Simulation summary

Crystal & Space group & Case & Theory & Result & expt. \\
\hline
monoclinic Ba$_6$S$_2$Se$_3$Te & C2/m, #12 & 600 K & r2SCAN+rVV10 & lattice contribution to the thermal conductivity 1.6 W/(m K); lattice thermal conductivity κ$_l$ in the absence of isotopic disorder 1.6 W/(m K); lattice contribution to the thermal conductivity with 100 nm grains 1.2 W/(m K); lattice thermal diffusivity (D$_{lat}$) 1.4 mm²/s; C$_V$ 1.14 MJ/(m³ K); anharmonic phonon line width in % of frequency (heat-capacity-weighted average) 5.0 & - \\
rhombohedral AsLaSeZn & R-3m, #166 & 300 K & r2SCAN+rVV10 & lattice contribution to the thermal conductivity 2.5 W/(m K); lattice thermal conductivity κ$_l$ in the absence of isotopic disorder 2.5 W/(m K); lattice contribution to the thermal conductivity with 100 nm grains 1.7 W/(m K); lattice thermal diffusivity (D$_{lat}$) 1.7 mm²/s; C$_V$ 1.51 MJ/(m³ K); anharmonic phonon line width in % of frequency (heat-capacity-weighted average) 2.3 & - \\
rhombohedral Bi2Se3 & R-3m & at 300 K & r2SCAN+rVV10 & lattice contribution to the thermal conductivity 2.1 W/(m K); lattice thermal conductivity κ$_l$ in the absence of isotopic disorder 2.1 W/(m K); lattice contribution to the thermal conductivity with 100 nm grains 1.4 W/(m K); lattice thermal diffusivity (D$_{lat}$) 1.5 mm²/s; C$_V$ 1.39 MJ/(m³ K); anharmonic phonon line width in % of frequency (heat-capacity-weighted average) 3.6 & thermal conductivity = 1.8 W/(m K) (300 K, less the electrons' part) \\
calcio-olivine (Ca$_2$O$_4$Si) & - & 300 K & r2SCAN & lattice contribution to the thermal conductivity 7.4 W/(m K); lattice thermal conductivity κ$_l$ in the absence of isotopic disorder 7.6 W/(m K); lattice contribution to the thermal conductivity with 100 nm grains 5.2 W/(m K); lattice thermal diffusivity (D$_{lat}$) 3.4 mm²/s; C$_V$ 2.17 MJ/(m³ K); anharmonic phonon line width in % of frequency (heat-capacity-weighted average) 1.5 & - \\
BaSe2 & C2/c & at 300 K & r2SCAN+rVV10 & phonon thermal conductivity along the a axis 1.5 W/(m K); κ$_{lat}$ (b axis) 1.7 W/(m K); c-axis lattice thermal conductivity 1.9 W/(m K) & - \\
monoclinic FO$_2$V & Cc, #9 & 600 K & r2SCAN & lattice contribution to the thermal conductivity 2.9 W/(m K); lattice thermal conductivity κ$_l$ in the absence of isotopic disorder 2.9 W/(m K); lattice contribution to the thermal conductivity with 100 nm grains 2.7 W/(m K); lattice thermal diffusivity (D$_{lat}$) 0.93 mm²/s; C$_V$ 3.09 MJ/(m³ K); anharmonic phonon line width in % of frequency (heat-capacity-weighted average) 6.8 & - \\
Au3P11 & Cm & at 300 K & r2SCAN & lattice contribution to the thermal conductivity 0.74 W/(m K); lattice thermal conductivity κ$_l$ in the absence of isotopic disorder 0.74 W/(m K); lattice contribution to the thermal conductivity with 100 nm grains 0.68 W/(m K); lattice thermal diffusivity (D$_{lat}$) 0.41 mm²/s; C$_V$ 1.80 MJ/(m³ K); anharmonic phonon line width in % of frequency (heat-capacity-weighted average) 3.9 & - \\
monoclinic S$_2$SeZr & P2$_1$/m, #11 & 600 K & r2SCAN+rVV10 & lattice contribution to the thermal conductivity 5.3 W/(m K); lattice thermal conductivity κ$_l$ in the absence of isotopic disorder 5.3 W/(m K); lattice contribution to the thermal conductivity with 100 nm grains 3.5 W/(m K); lattice thermal diffusivity (D$_{lat}$) 2.9 mm²/s; C$_V$ 1.81 MJ/(m³ K); anharmonic phonon line width in % of frequency (heat-capacity-weighted average) 2.6 & - \\